Crystal; Symmetry; Case; measured; Functional; Remark; Result
BiTe; R-3m; -; -; DFT (LDA); doubtful; mean Fermi speed 11.24 10⁵ m/s
ordered Ge0.5Si0.5O2; I-4; -; -; DFT-PBE; -; ΔHf -2.2 eV atom⁻¹
TaAs; I41md; -; -; PET-OMAD-S (machine-learned potential); -; "Hill shear modulus 90.30 GPa; aggregate Young's modulus Y (VRH) 231.8 GPa; C11 286.4 GPa; C12 157.2 GPa; C13 127.3 GPa; C33 230.8 GPa"
Pb2LaNbO6; Fm-3m; -; -; DFT-PBE; -; calculated Eg 1.7 eV
MnCuTi2O6; R3; -; -; DFT-PBEsol; -; V/N 10 Å³/atom
HfZrCN; Pm; -; -; PET-OMat-S (machine-learned potential); -; bulk modulus K 235 GPa
Al4N2PAs; I-42m; -; -; DFT-PBEsol; -; V/N 15 Å³/atom
ordered Hf0.25Zr0.5Ti0.25O2; Cmm2; biaxial ε∥ = +0.8%, (001) plane; -; DFT-PBEsol; -; "strain energy per atom 1.592 meV atom⁻¹; half-trace of the in-plane stress tensor (compression negative) 2.722 GPa"
ordered Sc0.4In0.2Al0.4N; C2/m; biaxial ε∥ = +0.5%, (010) plane; -; DFT-PBEsol; -; "longest Sc–neighbour distance in the first coordination sphere 2.370 Å; εzz (z normal to the (010) plane) -0.221 %"
PbGa2O4; Cc; biaxial ε∥ = +1.5%, (001) plane; unstrained PbGa2O4 (P1): volume = 15.07 Å³/atom (diffraction); DFT (LDA); -; V/N 15 Å³/atom
lonsdaleite (C); P63/mmc; -; C (diamond, Fd-3m): band gap = 5.5 eV (298 K); DFT-PBEsol; -; calculated Eg 3.2 eV
B2 MgAg; -; biaxial ε∥ = -1.5%, (001) plane; -; PW91; -; "electronic density of states near the Fermi level (within about 0.2 eV) 0.281 states/eV per atom; mean Fermi speed 12.63 10⁵ m/s; strain energy per atom 2.022 meV atom⁻¹; half-trace of the in-plane stress tensor (compression negative) -1.173 GPa"
SrHfO3; Imma; -0.5% strain applied along the [100] axis; -; DFT-PBEsol; -; "minimum optical phonon frequency ω_min at the Γ point (imaginary modes negative) 77.15 cm^-1; orientationally averaged electronic relative permittivity εr,∞ 4.436; n_avg (long-wavelength limit, mean over directions) 2.106"
PbHg2SeTe2; Imm2; -; -; DFT-PBEsol; -; V/N 36 Å³/atom
HfN; Fm-3m; using the TiN cell parameters; -; SCAN; -; "electronic density of states near the Fermi level (within about 0.2 eV) 0.234 states/eV per atom; mean Fermi speed 13.33 10⁵ m/s"
ordered InSbSe0.5Te2.5; Cm; -; -; PBE+D3(BJ); -; V/N 30 Å³/atom
1T-HfS2; -; applied [1-100]–[11-20] shear of +1.12%; unstrained HfS2 (P-3m1): band gap = 1.96 eV (indirect); GW (G₀W₀@PBE); -; calculated Eg 1.8 eV
ordered Mo0.25W0.75Te2; -; ultrathin sheet; -; DFT-PBE; -; electron affinity (EA) 3.5 eV
ordered CdS0.5Se0.5; P-4m2; -; -; LAK; -; calculated Eg 1.4 eV
rhombohedral LaGaO3; -; biaxial ε∥ = +0.75%, (0001) plane; -; MACE-MPA-0 (machine-learned potential); -; "strain energy per atom 1.489 meV atom⁻¹; half-trace of the in-plane stress tensor (compression negative) 2.603 GPa"
antiperovskite Na3OI; -; -; -; WC; -; calculated Eg 2.0 eV
PrBi2O4I; P4/mmm; -; volume = 18.94 Å³/atom (diffraction); PET-OMat-S (machine-learned potential); -; V/N 20 Å³/atom
alpha-PbO2; Pbcn; +1% biaxial strain in the (100) plane; unstrained PbO2 (Pbcn): volume = 13.49 Å³/atom (diffraction); DFT (LDA); doubtful: it relaxed to a cell whose proportions differ from the given one's by over 8%; V/N 13 Å³/atom
SnGePbSiO8; Imm2; -; -; DFT-r2SCAN; -; ΔHf -1.7 eV atom⁻¹